formula	space group	case	theory	calculated band-gap energy [eV]	experimental value
Cs2MoOBr5	I4mm	-	ωB97X	7.18	-
Ca2 Co1 I6	P-31m, trigonal	at 1 GPa	r2SCAN+rVV10	1.32	-
Co3 Fe1 Ni3	P6_3/m, hexagonal	-3.6% biaxial strain in the (0001) plane, other dimensions held	DFT-PBEsol	0.00	-
As2 In4 Sr1	C2/m, monoclinic	on the lattice of BaIn4As2	DFT-r2SCAN	0.00	-
CH7N7O4	Pc, monoclinic	-	HSE06+D3	3.84	-
Ta4IrMg3	Pmmm	-	DFT-HSE06	0.00	-
Co1 Ni3 Ru6	P4mm, tetragonal	-3.6% biaxial strain in the (001) plane	vdW-DF-cx	0.00	-
γ-indium monoselenide	R3m, rhombohedral	+1.2% biaxial strain in the (10-10) plane	TASK	1.62	unstrained InSe (γ, R3m): band gap = 1.25 eV (single crystal, 298 K, PL peak energy, exfoliated multilayer flake about 20 nm thick, photoluminescence)
Ti3GaC	Pm-3m	+3% biaxial strain in the (001) plane	DFT-HSE06	0.00	-
O4 Si1 Sn1	P312, trigonal	P312 order with 12% unlike pairs	DFT-HSE06	3.95	-
pyrochlore Y2V2O7	-	-	DFT-r2SCAN	0.00	-
Cu1 Pd2 Sn1	P4/mmm, tetragonal	-	HSEsol	0.00	-
MgTiO3	Cmcm	on the lattice of MgSiO3	DD-RSH-CAM	4.08	unstrained MgTiO3 (geikielite, R-3): band gap = 3.7 eV
ScTaPt4Ga2	P-6m2	-	DFT-r2SCAN	0.00	-
Na1 Rh1 Se2	R-3m, rhombohedral	-	DFT-PBEsol	0.50	-
Cu3 Pt1	P4/nmm, tetragonal	+2.4% biaxial strain in the (001) plane	DFT-r2SCAN	0.00	unstrained Cu3 Pt1 (disordered fcc (A1), Fm-3m): band gap = 0 eV (metallic, no gap)
Au5 Pt1	C2/m, monoclinic	-	vdW-DF	0.00	-
Ge1 O4 Si1	Cmmm, orthorhombic	on the lattice of SnSiO4	SCAN	1.78	-
Au5 Mn1	Amm2, orthorhombic	-	SOGGA	0.00	-
Cd1 Te3 Zn2	P3m1, trigonal	-	B1WC	1.77	-
Ag5 Pt5 Sn2	Pmmm, orthorhombic	-	DFT-HSE06	0.00	-
F2 Li2 Pb2 S1 Te1	P4mm, tetragonal	on the lattice of Ba2Li2STeF2	DFT-HSE06	1.55	-
Ge7 Sn1	P-4m2, tetragonal	-	GFN1-xTB (tight binding)	0.00	Ge7 Sn1 (alloy, Fd-3m): band gap = 0.49 eV (film, 4 K, photoluminescence peak)
B4 Cr3 Mo1	Pm, monoclinic	-	MGGAC	0.00	-